Within r2SCAN, PtMgSr (space group #189) (remark: metallic, and in good metals electrons carry most of the heat) is found to have a K/G of 2.16, a P-wave velocity V_P of 3.63 km s⁻¹, a transverse sound velocity of 1.94 km s⁻¹, an average speed of sound of 2.17 km s⁻¹, a Debye temp. of 224 K and a κ_ph,min of 0.50 W m⁻¹ K⁻¹.

Within r2SCAN+rVV10, Y5Sb3 (space group #193) (remark: metallic, and in good metals electrons carry most of the heat) is found to have a K/G of 1.67, a P-wave velocity V_P of 4.58 km s⁻¹, a transverse sound velocity of 2.64 km s⁻¹, an average speed of sound of 2.94 km s⁻¹, a Debye temp. of 290 K and a κ_ph,min of 0.61 W m⁻¹ K⁻¹.

AlGa2Ti4Ge5 (space group #119) was studied in r2SCAN (remark: metallic, and in good metals electrons carry most of the heat), where its K/G equals 1.38, its P-wave velocity V_P equals 6.07 km s⁻¹, its transverse sound velocity equals 3.68 km s⁻¹, its average speed of sound equals 4.07 km s⁻¹, its Debye temp. equals 482 K and its κ_ph,min equals 1.2 W m⁻¹ K⁻¹.

Within r2SCAN, Ag2GaAlS4 (space group I-4) is found to have a K/G of 3.42, a P-wave velocity V_P of 4.74 km s⁻¹, a transverse sound velocity of 2.18 km s⁻¹, an average speed of sound of 2.45 km s⁻¹, a Debye temp. of 263 K and a κ_ph,min of 0.66 W m⁻¹ K⁻¹.

Within r2SCAN, MnVGe (space group #62) (remark: metallic, and in good metals electrons carry most of the heat) is found to have a K/G of 1.81, a P-wave velocity V_P of 4.78 km s⁻¹, a transverse sound velocity of 2.69 km s⁻¹, an average speed of sound of 3.00 km s⁻¹, a Debye temp. of 368 K and a κ_ph,min of 0.96 W m⁻¹ K⁻¹.

CaSnSe2 (space group P4/nmm) was studied in r2SCAN+rVV10, where its K/G equals 1.68, its P-wave velocity V_P equals 4.31 km s⁻¹, its transverse sound velocity equals 2.48 km s⁻¹, its average speed of sound equals 2.76 km s⁻¹, its Debye temp. equals 275 K and its κ_ph,min equals 0.58 W m⁻¹ K⁻¹.

Within r2SCAN+rVV10, Ca4Rh2CuZn (space group P-6m2) (remark: metallic, and in good metals electrons carry most of the heat) is found to have a K/G of 2.72, a P-wave velocity V_P of 3.55 km s⁻¹, a transverse sound velocity of 1.76 km s⁻¹, an average speed of sound of 1.98 km s⁻¹, a Debye temp. of 196 K and a κ_ph,min of 0.43 W m⁻¹ K⁻¹.

Within r2SCAN+rVV10, double perovskite ErNaCs2Cl6 is found to have a K/G of 1.71, a P-wave velocity V_P of 3.46 km s⁻¹, a transverse sound velocity of 1.98 km s⁻¹, an average speed of sound of 2.20 km s⁻¹, a Debye temp. of 212 K and a κ_ph,min of 0.43 W m⁻¹ K⁻¹.

Within r2SCAN, Co3Fe5 (space group #47) (remark: metallic, and in good metals electrons carry most of the heat) is found to have a K/G of 1.73, a P-wave velocity V_P of 6.54 km s⁻¹, a transverse sound velocity of 3.74 km s⁻¹, an average speed of sound of 4.15 km s⁻¹, a Debye temp. of 549 K and a κ_ph,min of 1.5 W m⁻¹ K⁻¹.

Within r2SCAN, Al5GaRu6 (space group #71) (remark: metallic, and in good metals electrons carry most of the heat) is found to have a K/G of 1.93, a P-wave velocity V_P of 6.68 km s⁻¹, a transverse sound velocity of 3.70 km s⁻¹, an average speed of sound of 4.12 km s⁻¹, a Debye temp. of 518 K and a κ_ph,min of 1.4 W m⁻¹ K⁻¹.

Within r2SCAN+U, NiAg2F8 (space group #14) is found to have a K/G of 1.89, a P-wave velocity V_P of 3.59 km s⁻¹, a transverse sound velocity of 2.00 km s⁻¹, an average speed of sound of 2.23 km s⁻¹, a Debye temp. of 281 K and a κ_ph,min of 0.76 W m⁻¹ K⁻¹.

Within r2SCAN+rVV10, InScBa2Se5 (space group #36) is found to have a K/G of 1.76, a P-wave velocity V_P of 3.73 km s⁻¹, a transverse sound velocity of 2.12 km s⁻¹, an average speed of sound of 2.36 km s⁻¹, a Debye temp. of 229 K and a κ_ph,min of 0.47 W m⁻¹ K⁻¹.

Within r2SCAN, laurionite-type PbOHI is found to have a K/G of 2.22, a P-wave velocity V_P of 2.45 km s⁻¹, a transverse sound velocity of 1.30 km s⁻¹, an average speed of sound of 1.45 km s⁻¹, a Debye temp. of 154 K and a κ_ph,min of 0.36 W m⁻¹ K⁻¹.

Cs3Mo6O38P10 (space group #2) was studied in r2SCAN+U (remark: metallic, and in good metals electrons carry most of the heat), where its K/G equals 1.29, its P-wave velocity V_P equals 5.14 km s⁻¹, its transverse sound velocity equals 3.17 km s⁻¹, its average speed of sound equals 3.50 km s⁻¹, its Debye temp. equals 423 K and its κ_ph,min equals 1.1 W m⁻¹ K⁻¹.

PtBaS6 (space group #2) was studied in r2SCAN+rVV10, where its K/G equals 2.35, its P-wave velocity V_P equals 3.17 km s⁻¹, its transverse sound velocity equals 1.65 km s⁻¹, its average speed of sound equals 1.85 km s⁻¹, its Debye temp. equals 179 K and its κ_ph,min equals 0.38 W m⁻¹ K⁻¹.

Within r2SCAN, RhFe2Mn3As3 (space group #38) (remark: metallic, and in good metals electrons carry most of the heat) is found to have a K/G of 2.37, a P-wave velocity V_P of 5.15 km s⁻¹, a transverse sound velocity of 2.68 km s⁻¹, an average speed of sound of 3.00 km s⁻¹, a Debye temp. of 371 K and a κ_ph,min of 1.0 W m⁻¹ K⁻¹.

Within r2SCAN, Ga3InSr4 (space group #25) (remark: metallic, and in good metals electrons carry most of the heat) is found to have a K/G of 1.75, a P-wave velocity V_P of 3.56 km s⁻¹, a transverse sound velocity of 2.03 km s⁻¹, an average speed of sound of 2.26 km s⁻¹, a Debye temp. of 210 K and a κ_ph,min of 0.42 W m⁻¹ K⁻¹.

Within r2SCAN, Al8Ir4Sc3 (space group #225) (remark: metallic, and in good metals electrons carry most of the heat) is found to have a K/G of 1.86, a P-wave velocity V_P of 5.89 km s⁻¹, a transverse sound velocity of 3.30 km s⁻¹, an average speed of sound of 3.67 km s⁻¹, a Debye temp. of 437 K and a κ_ph,min of 1.1 W m⁻¹ K⁻¹.

Within r2SCAN+rVV10, MoNbSe4 (space group #187) is found to have a K/G of 1.71, a P-wave velocity V_P of 3.59 km s⁻¹, a transverse sound velocity of 2.06 km s⁻¹, an average speed of sound of 2.29 km s⁻¹, a Debye temp. of 245 K and a κ_ph,min of 0.56 W m⁻¹ K⁻¹.

Ca3As2 (space group #164) was studied in r2SCAN+rVV10, where its K/G equals 2.03, its P-wave velocity V_P equals 4.54 km s⁻¹, its transverse sound velocity equals 2.48 km s⁻¹, its average speed of sound equals 2.76 km s⁻¹, its Debye temp. equals 271 K and its κ_ph,min equals 0.57 W m⁻¹ K⁻¹.

Within r2SCAN, Sn2Al3FeSc3 (space group #189) (remark: metallic, and in good metals electrons carry most of the heat) is found to have a K/G of 1.40, a P-wave velocity V_P of 5.83 km s⁻¹, a transverse sound velocity of 3.52 km s⁻¹, an average speed of sound of 3.89 km s⁻¹, a Debye temp. of 433 K and a κ_ph,min of 1.0 W m⁻¹ K⁻¹.

Sn5Sr3 (space group #63) was studied in r2SCAN (remark: metallic, and in good metals electrons carry most of the heat), where its K/G equals 1.75, its P-wave velocity V_P equals 3.35 km s⁻¹, its transverse sound velocity equals 1.91 km s⁻¹, its average speed of sound equals 2.12 km s⁻¹, its Debye temp. equals 200 K and its κ_ph,min equals 0.40 W m⁻¹ K⁻¹.

Cr2Nb (space group #194) was studied in r2SCAN (remark: metallic, and in good metals electrons carry most of the heat), where its K/G equals 3.65, its P-wave velocity V_P equals 6.37 km s⁻¹, its transverse sound velocity equals 2.85 km s⁻¹, its average speed of sound equals 3.22 km s⁻¹, its Debye temp. equals 399 K and its κ_ph,min equals 1.2 W m⁻¹ K⁻¹. When Cr2Nb (Fd-3m) is measured, the mean speed of sound is 3.695 km/s (from measured elastic moduli) and the Debye temperature is 453.9 K (from elastic constants, from measured elastic moduli).

Hf3Sc2YN6 (space group #12) was studied in r2SCAN (remark: metallic, and in good metals electrons carry most of the heat), where its K/G equals 1.34, its P-wave velocity V_P equals 7.12 km s⁻¹, its transverse sound velocity equals 4.36 km s⁻¹, its average speed of sound equals 4.81 km s⁻¹, its Debye temp. equals 626 K and its κ_ph,min equals 1.7 W m⁻¹ K⁻¹.

Within r2SCAN, BaPd3P (space group P4/nmm) (remark: metallic, and in good metals electrons carry most of the heat) is found to have a K/G of 3.13, a P-wave velocity V_P of 4.15 km s⁻¹, a transverse sound velocity of 1.97 km s⁻¹, an average speed of sound of 2.21 km s⁻¹, a Debye temp. of 244 K and a κ_ph,min of 0.62 W m⁻¹ K⁻¹.

Within r2SCAN, NaLa2RuO6 (space group P21/c) is found to have a K/G of 2.09, a P-wave velocity V_P of 5.52 km s⁻¹, a transverse sound velocity of 2.99 km s⁻¹, an average speed of sound of 3.33 km s⁻¹, a Debye temp. of 419 K and a κ_ph,min of 1.1 W m⁻¹ K⁻¹.

In3PtCa3Ge2 (space group #189) was studied in r2SCAN (remark: metallic, and in good metals electrons carry most of the heat), where its K/G equals 1.49, its P-wave velocity V_P equals 4.41 km s⁻¹, its transverse sound velocity equals 2.63 km s⁻¹, its average speed of sound equals 2.91 km s⁻¹, its Debye temp. equals 305 K and its κ_ph,min equals 0.67 W m⁻¹ K⁻¹.

Sc4YLa3O12 (space group #6) was studied in r2SCAN, where its K/G equals 1.98, its P-wave velocity V_P equals 7.14 km s⁻¹, its transverse sound velocity equals 3.92 km s⁻¹, its average speed of sound equals 4.37 km s⁻¹, its Debye temp. equals 553 K and its κ_ph,min equals 1.5 W m⁻¹ K⁻¹.

Within r2SCAN+rVV10, Ga2Te3 (space group #14) is found to have a K/G of 1.92, a P-wave velocity V_P of 2.47 km s⁻¹, a transverse sound velocity of 1.37 km s⁻¹, an average speed of sound of 1.52 km s⁻¹, a Debye temp. of 142 K and a κ_ph,min of 0.28 W m⁻¹ K⁻¹. In the lab, Ga2Te3 (zinc-blende, F-43m) shows a Debye temperature of 245 K (polycrystal, from elastic constants, sound velocities).

NbGaMg2N4 (space group #31) was studied in r2SCAN, where its K/G equals 2.22, its P-wave velocity V_P equals 7.32 km s⁻¹, its transverse sound velocity equals 3.88 km s⁻¹, its average speed of sound equals 4.34 km s⁻¹, its Debye temp. equals 555 K and its κ_ph,min equals 1.5 W m⁻¹ K⁻¹.

Within r2SCAN+rVV10, Pt2BaAs (space group #122) (remark: metallic, and in good metals electrons carry most of the heat) is found to have a K/G of 4.49, a P-wave velocity V_P of 3.37 km s⁻¹, a transverse sound velocity of 1.40 km s⁻¹, an average speed of sound of 1.58 km s⁻¹, a Debye temp. of 156 K and a κ_ph,min of 0.38 W m⁻¹ K⁻¹.

Ta2VFe3 (space group P63/mmc) was studied in r2SCAN (remark: metallic, and in good metals electrons carry most of the heat), where its K/G equals 1.96, its P-wave velocity V_P equals 5.43 km s⁻¹, its transverse sound velocity equals 2.99 km s⁻¹, its average speed of sound equals 3.33 km s⁻¹, its Debye temp. equals 415 K and its κ_ph,min equals 1.1 W m⁻¹ K⁻¹.